Computed values

crystal  space group  system  measured  functional  result
wurtzite cadmium(II) telluride  P6<sub>3</sub>mc  ε<sub>biax</sub> = +3% in the (11-20) plane  unstrained CdTe (F-43m): volume 34.01 Å³/atom (diffraction)  DFT-r2SCAN  volume 36.4 Å³/atom
CsI<sub>2</sub> (cesium iodide)  C2/m  -  -  DFT-HSE06  lowest optical phonon at the zone centre (negative if imaginary) 11.51 cm⁻¹
intermetallic Pt<sub>3</sub>Cd  Pm-3m  -  a = 3.977 Å (α', ordered Cu3Au type)  DFT-r2SCAN  density 18.03 g/cm³; mean distance to the nearest neighbour 2.832 Å; lattice constant a 4.005 Å; mean distance from the Cd site to its 12 nearest neighbours 2.832 Å
Ag3 O4 Sb1  P-43n  -1% strain applied along the [110] axis  -  DFT-r2SCAN  density 6.865 g/cm³; mean distance to the nearest neighbour 2.069 Å; shortest distance from Sb to its first shell of neighbours 1.897 Å; longest distance from Sb to its first shell of neighbours 1.898 Å; mean transverse strain 0.472 %
Ge2 In1 O7 Y1  C2  ε<sub>biax</sub> = +1% in the (001) plane  -  DFT-r2SCAN  lowest optical phonon at the zone centre (negative if imaginary) 95.76 cm⁻¹; mean electronic relative permittivity 3.447; long-wavelength refractive index (mean over directions) 1.857
ScNbGe (scandium niobium germanide)  P4/nmm  -  -  DFT-HSE06  density of states within about 0.4 eV of the Fermi level 0.629 states/eV per atom
As1 Bi1 Tl2  I-42d  -  -  DFT-PBEsol  density of states within about 0.2 eV of the Fermi level 0.173 states/eV per atom
MgPd3Au2  P-3m1  -  -  PET-OMat-S (machine-learned potential)  energy of formation -0.39 eV/atom